rhombohedral dicalcium nitride (Ca₂N) in R3̄m (+0.75% (0001) biaxial strain) was studied in PBE+D3(BJ), where its density of states within about 0.2 eV of the Fermi level equals 0.304 states/eV per atom and its mean Fermi velocity equals 4.546 10⁵ m/s.
trigonal Ag₃Sb in P3̄m1 was studied in LDA, where its density of states within about 0.2 eV of the Fermi level equals 0.306 states/eV per atom.
Zr2P2S in P-3m1 was studied in GGA-PBEsol (remark: doubtful: it relaxed to a cell whose proportions differ from the given one's by over 8%), where its density of states within about 0.2 eV of the Fermi level equals 0.537 states/eV per atom, its elastic constant C11 equals 112.3 GPa, its elastic constant C12 equals 55.36 GPa, its elastic constant C13 equals 73.77 GPa, its elastic constant C33 equals 168.4 GPa and its elastic constant C44 equals -339.8 GPa.
Measurements on unstrained Rb (Im-3m) find a plasma energy of 3.65 eV (from optical plasma edge, core polarisation neglected). cubic rubidium (Rb) in Im3̄m (+1.6% (001) biaxial strain) was studied in r²SCAN, where its density of states within about 0.2 eV of the Fermi level equals 0.825 states/eV per atom, its mean Fermi velocity equals 8.181 10⁵ m/s, its Drude plasma energy (mean over directions) equals 3.818 eV, its Drude plasma energy (in the basal plane) equals 3.819 eV, its Drude plasma energy (along c) equals 3.816 eV and its resistivity times mean free path, ρλ (mean over directions) equals 26.49 10⁻¹⁶ Ω m².
Within LDA (VWN), rhombohedral PtNiSi₄ in R3̄m is found to have a density of states within about 0.2 eV of the Fermi level of 0.326 states/eV per atom.
Within PW91, hcp scandium is found to have a density of states within about 0.2 eV of the Fermi level of 1.989 states/eV per atom, a mean Fermi velocity of 2.349 10⁵ m/s, a Drude plasma energy (mean over directions) of 3.835 eV, a Drude plasma energy (in the basal plane) of 3.129 eV, a Drude plasma energy (along c) of 4.954 eV and a resistivity times mean free path, ρλ (mean over directions) of 8.873 10⁻¹⁶ Ω m².
Within LDA, hexagonal CaPd₅ in P6/mmm is found to have a density of states within about 0.2 eV of the Fermi level of 0.823 states/eV per atom.
Within GGA-PBE, Hf3WAl2C2 in P3m1 is found to have a density of states within about 0.2 eV of the Fermi level of 0.305 states/eV per atom.
hexagonal diamond tin in P6₃/mmc was studied in PBEsol+SOC (remark: doubtful), where its density of states within about 0.2 eV of the Fermi level equals 0.063 states/eV per atom.
Measurements on Au (Fm-3m) find a plasma energy of 9.1 eV (Drude plasma energy). Au in Fm-3m was studied in GGA-PBEsol, where its density of states within about 0.2 eV of the Fermi level equals 0.284 states/eV per atom, its mean Fermi velocity equals 13.34 10⁵ m/s, its Drude plasma energy (mean over directions) equals 8.938 eV and its resistivity times mean free path, ρλ (mean over directions) equals 8.348 10⁻¹⁶ Ω m².
TaNbC in P3m1 was studied in LDA, where its density of states within about 0.2 eV of the Fermi level equals 0.323 states/eV per atom and its mean Fermi velocity equals 3.374 10⁵ m/s.
Experiment gives Be (P63/mmc) a shear modulus of 138 GPa (polycrystal, 298 K), a Young's modulus of 303 GPa (hcp), a C11 of 288.8 GPa (hcp, single crystal, 298 K, adiabatic), a C12 of 26.7 GPa (hcp, single crystal) and a C13 of 14 GPa (single crystal, 300 K). hexagonal beryllium (Be) in P6₃/mmc was studied in r²SCAN, where its density of states within about 0.2 eV of the Fermi level equals 0.056 states/eV per atom, its shear modulus (Hill average) equals 166.5 GPa, its Young's modulus (Hill average) equals 345.9 GPa, its elastic constant C11 equals 329.7 GPa, its elastic constant C12 equals 29.13 GPa and its elastic constant C13 equals 3.59 GPa.
Within r²SCAN, tetragonal SrCd₂Si₂ in I4/mmm is found to have a density of states within about 0.2 eV of the Fermi level of 0.218 states/eV per atom.
tetragonal PbTiSe₃ in P4mm was studied in LDA, where its density of states within about 0.2 eV of the Fermi level equals 0.143 states/eV per atom.
orthorhombic TiAl₂ in Cmcm was studied in LAK, where its density of states within about 0.2 eV of the Fermi level equals 0.641 states/eV per atom.
Within LDA, tetragonal HfNbN in P4/nmm is found to have a density of states within about 0.2 eV of the Fermi level of 0.472 states/eV per atom.